First-principles data

Formula	Symmetry	System	Theory	Remark	Result	experimental value
Mn₂Mo	C2/m, monoclinic	-	DFT (PBEsol)	-	magnetic moment 0.8 μB per atom	-
CsKBi3	Fmmm	-	PET-MAD-S 1.6 (machine-learned potential)	doubtful: it relaxed to a cell whose proportions differ from the given one's by over 8%	volume 48 Å³ per atom	-
Ba₂CuF₂O₂	I4/mmm, tetragonal	-	DFT (PBEsol)	-	formation energy -2.7 eV per atom	-
AuCuIn₂Pd₆	P1̄, triclinic	-	HSE06 hybrid DFT	-	volume 16 Å³ per atom	-
AgInSeTe	R3m, rhombohedral	+2.4% biaxial (0001) strain at constant perpendicular cell length	WC	-	density of states within about 0.2 eV of the Fermi level 0.295 states/eV per atom	-
Te2O3F2	P-1	+1.2% uniaxial strain along [100]	r2SCAN+D3(BJ)	-	lattice constant a 5.129 Å; lattice constant b 6.186 Å; lattice constant c 6.820 Å; density 5.688 g/cm³; mean distance to the nearest neighbour 1.918 Å; shortest distance from Te to its first shell of neighbours 1.886 Å	Te2O3F2 (P-1): a = 5.153, b = 6.257, c = 6.888 Å (single crystal, single-crystal X-ray diffraction, on the paper's own axes)
Al₄PdSc₅	P4/mmm, tetragonal	lattice fixed to that of Sc₅PdGa₄	vdW-DF2	doubtful	density of states within about 0.2 eV of the Fermi level 0.479 states/eV per atom	-
Si2PN3	P21	-	r2SCAN meta-GGA	-	onset of strong absorption (10 per μm) 3.155 eV; reflectance at 589 nm 22.76 %; refractive index at 589 nm 2.825; extinction coefficient at 589 nm 0.000; refractive index at 193 nm 2.693; extinction coefficient at 193 nm 1.716	-
N₅Zr₄	I4/m, tetragonal	-	r2SCAN meta-GGA	-	computed band gap 0.0 eV	-
AlC₂Nb₂Ti	P6₃/mmc, hexagonal	[11̄00]–[0001] shear strain: +2.25%	DFT (PBEsol)	-	density of states within about 0.4 eV of the Fermi level 0.302 states/eV per atom; energy relative to the unstrained cell 3.226 meV/atom; shear stress 3.577 GPa	-
In₅S₉Sb	P31m, trigonal	-	r2SCAN+D4	doubtful: it includes the strain energy of another functional's geometry	formation energy -0.7 eV per atom	-
Mn₆N₂SnZn	P4/mmm, tetragonal	under uniaxial strain of +3% in the [100] direction, other dimensions fixed	r2SCAN meta-GGA	-	magnetic moment 2.1 μB per atom	-
Al₃Cr	I4/mmm, tetragonal	-	HSE06 hybrid DFT	not the ground state	computed band gap 0.0 eV	-
Co₄FeNi₂Pd	Pm, monoclinic	-	DFT-LDA	-	computed band gap 0.0 eV	-
AmClO	P4/nmm, tetragonal	under uniaxial strain of +2.25% in the [110] direction, other dimensions fixed	DFT (PBEsol)	-	mean distance to the nearest neighbour 2.555 Å; shortest distance from O to its first shell of neighbours 2.307 Å; longest distance from O to its first shell of neighbours 2.307 Å	-
CdCl₆CsSc	P312, trigonal	-	DFT (PBEsol)	doubtful	electron effective mass 1.51 electron masses	-